Task: estimate the PBEsol result for a neutral O vacancy (site 2 of 2) in MgTa2O6 (P42/mnm) (36-atom cell).
Answer: calculated width of the largest electronic gap close to E_F 2.312 eV and calculated electronic gap between occupied and empty levels 0.653 eV
Experimentally, undoped MgTa2O6 (P42/mnm) has a band gap of 4.28 eV (absorption edge in optical transmission).

Q: What does PBEsol give for Na2Be2O3 (P21/c)?
A: The calculated width of the largest electronic gap close to E_F is 4.331 eV and the calculated electronic gap between occupied and empty levels is 4.331 eV.

Q: What does HSE06 give for the neutral V(Sc) defect (site 3 of 3) in AlGaN5Sc3 (Cm) (30-atom simulation cell)?
A: The calculated width of the largest electronic gap close to E_F is 1.299 eV, the calculated electronic gap between occupied and empty levels is 0.000 eV and the largest single-site spin moment (m_max) is 0.635 Bohr magnetons.

Q: What does PBEsol give for the neutral V(O) defect (site 2 of 3) in ordered Sn0.25Ge0.75O2 (Cmmm) (24-atom simulation cell)?
A: The calculated width of the largest electronic gap close to E_F is 1.364 eV and the calculated electronic gap between occupied and empty levels is 1.364 eV.

Q: What does r2SCAN give for the neutral Te(Zn) defect (site 2 of 5) in CdSe5TeZn5 (Cm) (36-atom simulation cell)?
A: The calculated width of the largest electronic gap close to E_F is 0.722 eV and the calculated electronic gap between occupied and empty levels is 0.722 eV.

Task: estimate the PBEsol result for corundum (Al2O3).
Answer: calculated width of the largest electronic gap close to E_F 5.764 eV and calculated electronic gap between occupied and empty levels 5.764 eV
As measured, it has a band gap of 8.8 eV (α, 300 K).

Q: What does HSEsol give for In substituting for Si (site 2 of 2) in Si3CO8 (C2) (1 in 12)?
A: The calculated width of the largest electronic gap close to E_F is 5.732 eV, the calculated electronic gap between occupied and empty levels is 0.217 eV, the total spin moment per cell is 1 Bohr magnetons and the largest single-site spin moment (m_max) is 0.341 Bohr magnetons.

Task: estimate the rev-vdW-DF2 result for an isolated sheet of Mo2S6W.
Answer: calculated width of the largest electronic gap close to E_F 1.748 eV and calculated electronic gap between occupied and empty levels 1.748 eV

Task: estimate the PBEsol result for In7Te10 (R32).
Answer: calculated width of the largest electronic gap close to E_F 0.845 eV and calculated electronic gap between occupied and empty levels 0.845 eV

Q: What does r2SCAN give for Na2NiO2 (C2/m)?
A: The calculated width of the largest electronic gap close to E_F is 1.253 eV and the calculated electronic gap between occupied and empty levels is 1.253 eV.

Task: estimate the HSE06 result for ordered Ge0.5Si0.5O2 (I-4).
Answer: calculated width of the largest electronic gap close to E_F 6.336 eV and calculated electronic gap between occupied and empty levels 6.336 eV

Q: What does PBE give for the Cl(Te) defect in TeZn (R3m) (12.5% Cl doping, +2% biaxial strain in the (111) plane)?
A: The calculated width of the largest electronic gap close to E_F is 0.465 eV and the calculated electronic gap between occupied and empty levels is 0.000 eV.
As measured, undoped TeZn (cubic, F-43m) has a band gap of 2.26 eV (300 K).

Q: What does HSE06 give for an isolated sheet of MoSTe (with +1% equibiaxial strain applied in the sheet plane)?
A: The calculated width of the largest electronic gap close to E_F is 1.330 eV and the calculated electronic gap between occupied and empty levels is 1.330 eV.

Q: What does HSE06@PBE give for Sb substituting for P in Na3PSe4 (P-421c) (1 in 4)?
A: The calculated width of the largest electronic gap close to E_F is 1.838 eV and the calculated electronic gap between occupied and empty levels is 1.838 eV.

Q: What does PBE+D4 give for a neutral Ga vacancy in LuIn2GaO6 (R3) (40-atom cell)?
A: The calculated width of the largest electronic gap close to E_F is 1.879 eV and the calculated electronic gap between occupied and empty levels is 0.000 eV.

Task: estimate the HSE06 result for the neutral Pb(Ge) defect in GeO3Pb (R-3c) (40-atom simulation cell).
Answer: calculated width of the largest electronic gap close to E_F 1.241 eV and calculated electronic gap between occupied and empty levels 1.241 eV
Experiment gives GeO3Pb (phase not stated) an optical gap of 3.94 eV (powder, nanostructure, flower-like microstructures of nanorods 100-300 nm wide, optical absorption edge).

Task: estimate the LDA result for the neutral S(Se) defect (site 1 of 2) in ordered ZnSe0.5S0.5 (P3m1) (32-atom simulation cell).
Answer: calculated width of the largest electronic gap close to E_F 1.262 eV and calculated electronic gap between occupied and empty levels 1.262 eV

Task: estimate the LDA result for calcite-type BGaO3.
Answer: calculated width of the largest electronic gap close to E_F 3.611 eV and calculated electronic gap between occupied and empty levels 3.611 eV

Task: estimate the PBE0@PBE result for vacancy-ordered double perovskite Cl6Cs2Sn.
Answer: calculated width of the largest electronic gap close to E_F 4.731 eV and calculated electronic gap between occupied and empty levels 4.731 eV
Experiment gives Cl6Cs2Sn (Fm-3m) a band gap of 3.9 eV (vacancy-ordered double perovskite).

Q: What does PBEsol give for the Li(Be) defect in wurtzite BeO (P63mc) (6.25% Li doping, +2.4% biaxial strain in the (0001) plane) (remark: doubtful: the moment doesn't fit the electron count, so bands are partly filled on this k-mesh)?
A: The calculated width of the largest electronic gap close to E_F is 6.755 eV and the calculated electronic gap between occupied and empty levels is 0.000 eV.
Experimentally, undoped BeO (P63mc) has a band gap of 10.5 eV.

Q: What does PBEsol give for an isolated sheet of AsBrSb4Te4?
A: The calculated width of the largest electronic gap close to E_F is 0.659 eV and the calculated electronic gap between occupied and empty levels is 0.659 eV.

Q: What does PBEsol give for the Cd(In) defect (site 2 of 2) in defect chalcopyrite In2Se4Zn (-1% biaxial strain in the (001) plane, 1/10 doping)?
A: The calculated width of the largest electronic gap close to E_F is 0.892 eV and the calculated electronic gap between occupied and empty levels is 0.000 eV.
In the lab, undoped In2Se4Zn (I-4) shows a band gap of 1.82 eV.

Task: estimate the SCAN result for ordered MgSe0.25Te0.75 (Cm).
Answer: calculated width of the largest electronic gap close to E_F 2.545 eV and calculated electronic gap between occupied and empty levels 2.545 eV

Task: estimate the PBE result for the Si(As) defect in As3Li4PZn4 (P-43m) (substitution level 1/6).
Answer: calculated width of the largest electronic gap close to E_F 0.648 eV and calculated electronic gap between occupied and empty levels 0.000 eV

Task: estimate the PBEsol result for the Ag(Sr) defect in rock-salt OSr (Fm-3m) (6.25% Ag doping) (remark: doubtful).
Answer: calculated width of the largest electronic gap close to E_F 2.706 eV
In the lab, undoped OSr (Fm-3m) shows a band gap of 5.77 eV.

Q: What does PBEsol give for B substituting for C (site 3 of 3) in 6H-SiC (P63mc) (1 in 24)?
A: The calculated width of the largest electronic gap close to E_F is 1.268 eV and the calculated electronic gap between occupied and empty levels is 0.000 eV.
In the lab, undoped SiC (α (mainly 6H), P63mc) shows a band gap of 2.86 eV (298 K).

Q: What does PBE0 give for the C(N) defect (next to 3 Ge and 1 Si) in Ge4N8SiSn (C2/m) (6.25% C doping) (remark: doubtful: the k-mesh, or the interpolation on it, may be too coarse)?
A: The calculated width of the largest electronic gap close to E_F is 1.149 eV and the calculated electronic gap between occupied and empty levels is 0.000 eV.

Q: What does PBEsol+D3 give for the neutral In(Ga) defect (site 3 of 4) in AlGa4InN6 (P3m1) (36-atom simulation cell)?
A: The calculated width of the largest electronic gap close to E_F is 0.943 eV and the calculated electronic gap between occupied and empty levels is 0.943 eV.

Task: estimate the PBEsol result for the Sr(Na) defect in CNa (I41/acd) (6.25% Sr doping).
Answer: calculated width of the largest electronic gap close to E_F 3.000 eV and calculated electronic gap between occupied and empty levels 0.000 eV

Task: estimate the r2SCAN0 result for wurtzite CdS.
Answer: calculated width of the largest electronic gap close to E_F 3.229 eV and calculated electronic gap between occupied and empty levels 3.229 eV
As measured, CdS (P63mc) has a band gap of 2.42 eV (bulk).

Q: What does r2SCANh give for the neutral V(Br) defect in rock-salt BrRb (32-atom simulation cell)?
A: The calculated width of the largest electronic gap close to E_F is 4.117 eV, the calculated electronic gap between occupied and empty levels is 0.808 eV and the largest single-site spin moment (m_max) is 0.009 Bohr magnetons.
Experimentally, undoped BrRb (rocksalt, Fm-3m) has a band gap of 7.4 eV.

Task: estimate the HSE06 result for a neutral As vacancy in Be2SiGeAs4 (I-4) (32-atom cell).
Answer: calculated width of the largest electronic gap close to E_F 0.390 eV, calculated electronic gap between occupied and empty levels 0.235 eV and largest single-site spin moment (m_max) 0.154 Bohr magnetons